Computed values

When wurtzite gallium arsenide (uniaxial strain ∥ [1-100]: -0.8%) is calculated with GFN1-xTB (tight binding) (remark: without LO-TO splitting), the maximum zone-center phonon frequency (no LO-TO splitting) is 220 cm^-1. Experiment gives GaAs (P63mc) a highest zone-centre phonon of 267 cm⁻¹ (nanostructure, Raman scattering at room temperature).

We ran GGA-PBEsol on Co3 Mg2 O5 in I-4m2, no. 119 and found that its total magnetic moment per atom is 0.7 μB per atom.

When a two-dimensional structure of Ga1 In1 Se2 (strained +4% along both in-plane axes) is calculated with SCAN (remark: doubtful: the cell isn't fully relaxed), the elastic strain energy is 24.82 meV atom⁻¹ and the avg. in-plane σ2D (tension > 0) is 2.730 N/m.

We ran DFT-LDA on Fe1 H1 O2 in Pmn21, no. 31 and found that its formation energy per atom is -1.5 eV atom⁻¹. In the lab, Fe1 H1 O2 (goethite (α), Pnma) shows a formation enthalpy of -559.3 kJ/mol, or -1.449 eV/atom (298 K).

When rhombohedral aluminum fluoride is calculated with SevenNet-l3i5 (machine-learned potential), the average volume per atom is 12 A^3/atom. In experiments on it, the volume is 10.90 Å³/atom (diffraction).

When CdTe (cadmium telluride) (under an applied pressure of 4 GPa) is calculated with GGA-PBEsol (remark: without LO-TO splitting), the maximum zone-center phonon frequency (no LO-TO splitting) is 163 cm^-1. As measured, CdTe (F-43m) at ambient pressure has a highest zone-centre phonon of 141 cm⁻¹ (Raman scattering).

We ran r2SCAN+rVV10 on ScYAl2N4 in Pm and found that its calculated bandgap is 2.7 eV.

When a two-dimensional structure of Ni1 O5 Ta2 is calculated with GGA-PBEsol, the formation energy per atom is -2.2 eV atom⁻¹.

When Nb1 O8 Zr3 in Pmm2, no. 25 is calculated with SevenNet-0 (machine-learned potential), the Hill shear modulus is 46.04 GPa and the polycrystalline Young's modulus (Hill) is 124.6 GPa.

When a two-dimensional structure of ZrTe2 (zirconium ditelluride) (same cell size and shape as TiTe2) is calculated with DFT-LDA, the mean nearest-neighbour distance is 2.835 angstrom, the vertical height h between the lowest and highest atoms is 3.824 angstrom and the ⟨d⟩ from the Zr site to its 6 NNs is 2.835 angstrom.

We ran rev-vdW-DF2 on HfZrCl8 in P2 (+3% biaxial strain in the (001) plane) and found that its calculated bandgap is 3.5 eV.

When Al2 Co1 Ni1 in P4/mmm, no. 123 (same cell size and shape as CoPtAl2) is calculated with optB86b-vdW, the total magnetic moment per atom is 0.2 μB per atom.